Simulation summary

1. antifluorite K₂Se (Fm3̄m, no. 225): revPBE+D3 calculated E_g (direct) 2.56 eV
2. Li2O (Fm-3m): PBE+D3 isotropic shear modulus 78.7 GPa, E (polycrystalline average) 183 GPa, Poisson's ratio of a randomly oriented polycrystal 0.161, C11 220 GPa, C12 24.9 GPa, C13 24.9 GPa [lab value: Young's modulus = 140 GPa (ceramic), C11 = 202 GPa (300 K, inelastic neutron scattering), C12 = 25 GPa]
3. rock-salt CaS (Fm-3m), on the r2SCAN structure: r2SCAN with independent particles and HSE06's gap, at long wavelengths optical index n 2.12, optical anisotropy Δn 0.000
4. GdFeO3-type YTiO₃: optB86b-vdW unit-cell parameter a 5.673 angstrom, unit-cell parameter b 7.603 angstrom, c lattice constant 5.294 angstrom [lab value: a = 5.679 Å (293 K, diffraction, on the paper's own axes)]
5. spinel ZnGa₂O₄: PBE0 ε(0) 10 [lab value: static permittivity = 9.8 (spinel, ceramic)]
6. Sc₂Co (I4/mcm, no. 140): AM05 formation energy per atom -0.2 eV per atom [lab value: formation enthalpy = -80.09 kJ/mol (powder, direct synthesis calorimetry)]
7. Cs2HgSe2 (Pbam): r2SCAN+rVV10, corrected for spin-orbit coupling formation energy per atom -1.1 eV per atom
8. ZrI₃ (Pmmn, no. 59): SCAN atomic volume 41 Å³/atom [lab value: ZrI3 (P63/mcm): volume = 37.78 Å³/atom (diffraction)]
9. inverse spinel CuFe₂O₄ (Imma, no. 74): revPBE spin moment of copper 0.49 Bohr magnetons, spin moment of iron 3.55 Bohr magnetons
10. NaCaB₅O₆(OH)₆·5H₂O (P1̄, no. 2): HSEsol C33 72.0 GPa, C44 19.7 GPa, C66 14.7 GPa
11. antifluorite K2O (Fm-3m): r2SCAN calculated band gap 2.2 eV
12. BaEr₂ZnO₅ (Pnma, no. 62): RPBE formation energy per atom -2.7 eV per atom
13. chalcopyrite ZnSnP₂: HSEsol (remark: the highest polar mode's) transverse optical phonon frequency at the Γ point 369 1/cm
14. CuSe₃Br (Pmna, no. 53): vdW-DF-cx atomic volume 24 Å³/atom [lab value: volume = 24.80 Å³/atom (diffraction)]
15. hcp Tc (P6₃/mmc, no. 194): PBEsol bulk modulus K 327 GPa [lab value: bulk modulus = 281 GPa]
16. V6O13 (C2/m): vdW-DF-cx magnetic moment 0.2 μ_B/atom